Calculations on NRe₂ (P6₃/mmc) with rev-vdW-DF2 yield an atomic volume of 11.5 Å³ per atom. With r2SCAN, we obtain for Al₃Ga₂Ti₃ (Pmmm) an atomic volume of 15.6 Å³ per atom. With r2SCAN, we obtain for CuIr₂ (P3̄m1) an atomic volume of 13.5 Å³ per atom. With r2SCANh, we obtain for ferroelectric LiNbO₃ an atomic volume of 10.5 Å³ per atom. Measurements on it find a volume of 10.61 Å³/atom (293 K, diffraction). Calculations on Ir₂Pu₂Zn (Immm) with r2SCAN yield an atomic volume of 20.1 Å³ per atom. With r2SCAN+rVV10, we obtain for Cu2WSe4 (I-42m) an atomic volume of 23.5 Å³ per atom. Calculations on RbMnBr3 (P63cm) with r2SCAN+U+rVV10 yield an atomic volume of 30.7 Å³ per atom. Experimentally, RbMnBr3 (P63/mmc) has a volume of 31.55 Å³/atom (diffraction). With r2SCAN, we obtain for BaGa₂Se₆Si (P1) an atomic volume of 26.9 Å³ per atom. Calculations on perovskite LaN₃W with r2SCAN yield an atomic volume of 13.0 Å³ per atom. Calculations on BaKLaO₆W (F4̄3m) with r2SCAN yield an atomic volume of 15.8 Å³ per atom. With r2SCAN+rVV10, we obtain for HgNa₂Se₄Sn (I4̄) an atomic volume of 29.8 Å³ per atom. Calculations on MoO₄Zn (P1̄) with HSE06 yield an atomic volume of 14.6 Å³ per atom. In the lab, it shows a volume of 14.27 Å³/atom (diffraction). With r2SCAN, we obtain for Ti2InN (P63/mmc) an atomic volume of 14.3 Å³ per atom. Calculations on V6AlSn (Pm-3) (no spin) with r2SCAN yield an atomic volume of 14.4 Å³ per atom. With r2SCAN, we obtain for MgN₅Ti₄ (C2/m) an atomic volume of 9.5 Å³ per atom. Calculations on beta-GaHO₂ (Pmn2₁) with r2SCAN yield an atomic volume of 7.9 Å³ per atom. Experimentally, GaHO2 (Pnma) has a volume of 8.22 Å³/atom (293 K, diffraction). With r2SCAN, we obtain for Zn2GaO2N (P63mc) an atomic volume of 11.6 Å³ per atom. With PBEsol, we obtain for Sm3Co6Sn5 (Immm) an atomic volume of 18.0 Å³ per atom. Calculations on AlIrSe₄ (P2/m) (ISPIN = 1) with r2SCAN+rVV10 yield an atomic volume of 20.9 Å³ per atom. With r2SCAN, we obtain for B₂C₄Pa₃ (Immm) an atomic volume of 12.9 Å³ per atom. With rev-vdW-DF2, we obtain for AlSe (P6₃/mmc) an atomic volume of 25.1 Å³ per atom. With r2SCAN, we obtain for Pa3Ni4Si4 (Immm) an atomic volume of 16.3 Å³ per atom. Calculations on B₂BaO₆Pb (R3̄) with r2SCANh yield an atomic volume of 13.6 Å³ per atom. With r2SCAN+rVV10, we obtain for In₃Pd₂ (P3̄m1) an atomic volume of 19.7 Å³ per atom. Calculations on O₆ScSr₂Ta (P2₁/c) with r2SCAN yield an atomic volume of 13.1 Å³ per atom. Calculations on OSr₂Te (P4/nmm) with r2SCAN yield an atomic volume of 31.3 Å³ per atom. Calculations on Al₇Ca₃Cu₂ (R3̄m) with r2SCAN yield an atomic volume of 19.1 Å³ per atom. Calculations on Co5Ir (P-62m) with r2SCAN yield an atomic volume of 11.4 Å³ per atom. With r2SCAN, we obtain for GaRh₂Ta (Fm3̄m) an atomic volume of 14.9 Å³ per atom. With r2SCAN+U, we obtain for Zn2Ge3O8 (P63mc) an atomic volume of 10.3 Å³ per atom. In the lab, Zn2Ge3O8 (P4332) shows a volume of 10.65 Å³/atom (diffraction). Calculations on As₂STe₂ (P2₁/c) with r2SCAN+rVV10 yield an atomic volume of 28.3 Å³ per atom. With r2SCAN, we obtain for anti-ThCr2Si2-type BiGd₂O₂ an atomic volume of 20.8 Å³ per atom.